Computed values

CsNb3Te3 (P63/m) by r2SCAN+rVV10 → formation energy -0.65 eV/atom
KNa2Zn3Sb3 (P-6m2) by HSEsol → formation energy -0.37 eV/atom
Li₂Mg₄MnNiO₈ (#12) by r2SCAN+rVV10 → formation energy -2.43 eV/atom
EuAsO2I (Cmcm) by DFT-r2SCAN → formation energy -1.86 eV/atom
indium orthoniobate (#30) by r2SCAN+U → formation energy -2.58 eV/atom
HMgO₄Ta (#6) by DFT-r2SCAN → formation energy -2.65 eV/atom
F₆VZr (#225) by DFT-PBE → formation energy -3.30 eV/atom
B₂CaS₄ (#82) by PBE0 → formation energy -0.95 eV/atom
As₂KZn₂ (#164) by DFT-r2SCAN → formation energy -0.41 eV/atom
BGd₂NaS₅ (#140) by DFT-PBE → formation energy -1.41 eV/atom
Ta2S3 (P-31m) by r2SCAN+rVV10 → formation energy -1.21 eV/atom
NaLi2MgAlS4 (Cc) by r2SCANh → formation energy -1.49 eV/atom
B₃C₃La (#223) by DFT-PBE → formation energy -0.09 eV/atom
Pt3Hg (I4/mmm) by DFT-r2SCAN → formation energy 0.04 eV/atom
GeK₂Li₂S₄ (#13) by DFT-HSE06 → formation energy -1.20 eV/atom
CdO₆Ru₂ (#136) by DFT-r2SCAN → formation energy -1.08 eV/atom
zinc telluride (#2) by DFT-PBE → formation energy -0.21 eV/atom [expt.: ZnTe (F-43m): formation enthalpy = -119.2 kJ/mol, or -0.6177 eV/atom (experimental value from handbooks)]
CaCs₂O₄Th (#10) by DFT-r2SCAN → formation energy -2.80 eV/atom
monogermane (#80) by r2SCAN+rVV10 → formation energy 0.18 eV/atom
magnesium metaphosphate (#5) by DFT-r2SCAN → formation energy -2.55 eV/atom
Li2Ag2SiTe4 (Ccce) by DFT-r2SCAN → formation energy -0.45 eV/atom
PtSSi (#61) by DFT-r2SCAN → formation energy -0.80 eV/atom
boron thiophosphate (#218) by r2SCANh → formation energy -0.34 eV/atom
HfIr₂Mn (#225) by DFT-PBE → formation energy -0.56 eV/atom
Ba₂HfSe₄ (#64) by r2SCAN+D3 → formation energy -2.05 eV/atom
CoCu₄ (#166) by DFT-r2SCAN → formation energy 0.06 eV/atom
Ag₃Au₂Cu₃S₄ (#166) by r2SCANh → formation energy -0.18 eV/atom
AuBi₂NdO₄ (#123) by DFT-r2SCAN → formation energy -1.78 eV/atom
K₂N₄WZr (#82) by DFT-r2SCAN → formation energy -0.99 eV/atom
CuNaSe₃Zr (#62) by DFT-r2SCAN → formation energy -1.25 eV/atom
Sc2Mo3Si (P63/mmc) by DFT-PBE → formation energy -0.25 eV/atom
O₆SbSr₂Yb (#14) by DFT-r2SCAN → formation energy -2.85 eV/atom